First-principles data

- AuPtFe₂(1 1 0) in P4/mmm, no. 123, 3.8 Å film: rMS-RPBEl magnetic moment per atom 1.7 Bohr magnetons per atom
- CoTi₆S₂ in P31m, no. 157, neutral Co-on-Ti antisite defect (11-fold site), 27-atom cell: DFT (LDA) N(E) within ~0.4 eV of EF 0.861 states/eV per atom
- half-Heusler TiPtGe in F-43m, Lu substituting for Pt, 1 in 8: r2SCAN+D3(BJ)-ATM net magnetic moment of the simulation cell (spin only) 3 μB, maximum atom-resolved spin moment 1.236 μB
- PdBaCl₄(0 1 0) in Pbcn, no. 60, 18.6 Å film: DFT-PBEsol γ_surf 0.2 J/m²
- NiRb₂Br₅ in I4mm, no. 107, Ba-for-Rb substitution, 1 in 8: B1WC net magnetic moment of the simulation cell (spin only) 5 μB, maximum atom-resolved spin moment 1.302 μB
- Ga₅Rh₆Sc in C2/m, no. 12, Ge-for-Ga substitution (site 3 of 3), 1 in 15: DFT-PBEsol substitution energy 0.8 eV
- TaHf₂Si₂, film, in (100) orientation,, about 14 Å thick (on the ordered crystal's own axes), with Zr for the outermost Hf: DFT-PBEsol average distance from each atom to its closest neighbor 2.565 Å, distance between the outermost atomic planes 12.34 Å, first-neighbor distance from a substitutional site to the film's host atoms 2.679 Å
- Ga₄YLa₃ in P4/mmm, no. 123, neutral vacant La site (8-fold site), 32-atom cell: r2SCAN+SOC N(E) within ~0.4 eV of EF 0.627 states/eV per atom
- Ca2MoO5 in C2: DFT-PBEsol frequency of the lowest Γ-point optical mode (negative values denote imaginary frequencies) 160.7 1/cm
- RbCu2VS4 in Ama2, Cs substituting for Rb, 1 in 4: DFT-HSE06 theoretical maximum bandgap in the neighbourhood of the Fermi energy 2.192 eV, theoretical electronic gap between occupied and empty levels 2.192 eV; vs expt.: undoped RbCu2VS4 (Ama2): band gap = 1.45 eV (optical measurement)
- NbScAs in P4/nmm, no. 129, Ta-for-Nb substitution, 1 in 8: DFT-PBEsol N(E) within ~0.4 eV of EF 0.628 states/eV per atom
- CdTlBr₃(0 0 1) in Pnma, no. 62, 22.8 Å film: PET-OMAD-S (machine-learned potential) γ_surf 0.1 J/m²